Simulation summary

Crystal & Space group & System & Functional & Remark & Result & experimental value \\
\hline
La1 Ni1 O3 & R3̄c & - & MACE-MPA-0 (machine-learned potential) & - & atomic volume 11.9 A^3/atom & volume = 11.25 Å³/atom (diffraction) \\
Ag2 Al2 Mg1 & C2/m & 1.5 GPa & PET-OMat-S (machine-learned potential) & without LO-TO splitting & highest phonon wavenumber at q = 0 (without LO–TO splitting) 348 1/cm & - \\
Co5 Pd1 & P3̄m1 & 5 GPa & MEAM (force field) & - & min. optical phonon freq. at Γ (imag. as negative) 76.36 1/cm & - \\
WMn2Ga & Fm-3m & - & DFT-HSE06 & - & average DOS within approximately ±0.2 eV of the Fermi level 0.376 states/eV per atom; spin polarization near EF -40.32 %; maximum atom-resolved spin moment 3.835 μ_B & - \\
Gd2 La2 N3 O1 & Pm & - & DFT-PBEsol & - & magnetic moment 1.75 Bohr magnetons per atom & - \\
CaCu2P & I-4m2 & - & HISS & - & average DOS within approximately ±0.2 eV of the Fermi level 0.441 states/eV per atom; average electron speed at the Fermi level 4.482 10⁵ m/s & - \\
ordered In₀.₂₅Al₀.₇₅Sb & R3m & in the GaAl₃Sb₄ lattice & PET-MAD-S 1.6 (machine-learned potential) & - & min. optical phonon freq. at Γ (imag. as negative) 27.89 1/cm & - \\
Ti2 W3 & R3̄m & (0001) plane strained biaxially by +1% & MACE-MPA-0 (machine-learned potential) & - & min. optical phonon freq. at Γ (imag. as negative) 136.2 1/cm & - \\
ordered Ta₀.₅Nb₀.₅ & Cmmm & - & PET-OMAD-S (machine-learned potential) & - & atomic volume 17.6 A^3/atom & - \\
Ba1 Mg1 Te2 & Cm & - & AFQMC & - & E_coh per atom 3.523 eV/atom & - \\
Ge1 Nb1 & P2₁3 & - & DFT-PBEsol & - & average DOS within approximately ±0.2 eV of the Fermi level 0.483 states/eV per atom & - \\
Al1 Be2 Cu1 S4 & I4̄2m & - & DFT-r2SCAN & - & ΔEf -1.09 eV/atom & - \\
ordered CuAl₀.₅Ga₀.₅O₂ & P6̄m2 & superlattice with 2/2 periodicity & DFT-PBEsol & - & bulk modulus 174 GPa & - \\
Ge2 La1 Pd1 Si1 & I4mm & (100) plane strained biaxially by +2% & OFR2 & - & atomic volume 19.6 A^3/atom & - \\
Mo2 Ti3 & R3̄m & - & HISS & - & atomic volume 16.1 A^3/atom & - \\
Cs2 F6 Ga1 Na1 & Fm3̄m & - & DFT-r2SCAN & without LO-TO splitting & highest phonon wavenumber at q = 0 (without LO–TO splitting) 496 1/cm & - \\
Ta5Nb3 & P4/mmm & - & PET-OMAD-S (machine-learned potential) & - & min. optical phonon freq. at Γ (imag. as negative) 32.01 1/cm & - \\
ZrS₂ (zirconium(IV) sulfide) & P6₃mc & - & HSE06+D3 & - & computed energy band gap 1.90 eV & ZrS2 (P-3m1): band gap = 1.7 eV \\
N1 Sn2 Y4 & I4/mmm & - & PET-OMAD-S (machine-learned potential) & - & shear modulus (VRH average) 44.28 GPa; E_VRH 111.6 GPa; C11 157.2 GPa; C12 36.56 GPa; C13 41.88 GPa; C33 143.2 GPa & - \\
Cr4 Ga1 Pt1 S8 & F4̄3m & - & PET-OMat-S (machine-learned potential) & - & min. optical phonon freq. at Γ (imag. as negative) -100.4 1/cm & - \\
Ti2 V2 W1 & R3̄m & - & DFT-r2SCAN & - & atomic volume 15.0 A^3/atom & - \\
ordered CdGeAs₀.₅P₁.₅ & C2 & - & DFT-PBEsol & - & directionally averaged hole effective mass (harmonic mean) 0.104 m_0; shear modulus (VRH average) 34.85 GPa; E_VRH 89.68 GPa; highest Γ-point phonon frequency of the simulation cell 370.2 1/cm; formation energy referenced to the I4̄2d phases of CdGeP₂ and CdGeAs₂ 2.867 meV per atom; ν_VRH 0.287 & - \\
YIr2Zn & R3m & on the lattice of YCo2Zn & PET-OMat-S (machine-learned potential) & - & min. optical phonon freq. at Γ (imag. as negative) 98.32 1/cm & - \\
Ba1 Br1 H3 Sr1 & C2/m & - & PET-OMat-S (machine-learned potential) & - & shear modulus (VRH average) 18.08 GPa; E_VRH 45.50 GPa; highest Γ-point phonon frequency of the simulation cell 990.5 1/cm; formation energy referenced to the P3̄m1 phases of Ba₂H₃Br and Sr₂H₃Br 7.376 meV per atom; ν_VRH 0.258; longitudinal wave velocity of the polycrystalline aggregate 3.640 km s⁻¹ & - \\